Simulation summary

BaMn$_2$Sb$_2$ (space group I4/mmm, #139) by r2SCAN => Mn spin moment 4.15 Bohr magnetons; vs expt.: ordered moment 3.83 μB (tetragonal ThCr2Si2-type, single crystal, for Mn, 6 K, single-crystal neutron diffraction)
cubic lithium sulfide by r²SCAN+D3 => cell volume per atom 14.9 A^3/atom; vs expt.: volume 15.62 Å³/atom (diffraction)